* cubic gallium(III) nitride, +1.5% (001) biaxial strain, out-of-plane dimension fixed: GW (G0W0@PBE) calculated band-gap energy 2.32 eV [lab value: unstrained GaN (zincblende, F-43m): band gap = 3.28 eV (0 K)]
* fluorite-type lanthanum dihydride, starting from the CaF2 prototype: PBEsol volume per atom 14.6 Å³/atom [lab value: volume = 15.09 Å³/atom (diffraction)]
* rhombohedral bismuth ruthenium iron oxide Bi2RuFeO6 [R3], -0.8% strain applied along the [0001] axis: PBE a 5.671 Å, c lattice constant 13.78 Å, density ρ 8.707 g/cm³, mean NN distance 2.089 Å, distance from ruthenium to the closest atom in its first coordination shell 2.048 Å, maximum first-shell bond length around ruthenium 2.057 Å
* cubic strontium hafnium tin oxide Sr2HfSnO6 [Fm-3m]: PBEsol calculated band-gap energy 4.02 eV
* trigonal manganese platinum gold antimonide Mn3PtAu2Sb3 [P3m1]: LDA (VWN) calculated band-gap energy 0.00 eV
* monoclinic GeZr2O6 [C2]: PBE (remark: without LO-TO splitting) top zone-centre optical mode 914 cm⁻¹
* cubic strontium dihydride (SrH2) [Fm-3m]: GW (G0W0@PBE) calculated band-gap energy 2.77 eV
* orthorhombic magnesium scandium germanide MgScGe2 [Amm2], +0.8% equibiaxial strain in (001): PET-OMAD-S (machine-learned potential) volume per atom 19.0 Å³/atom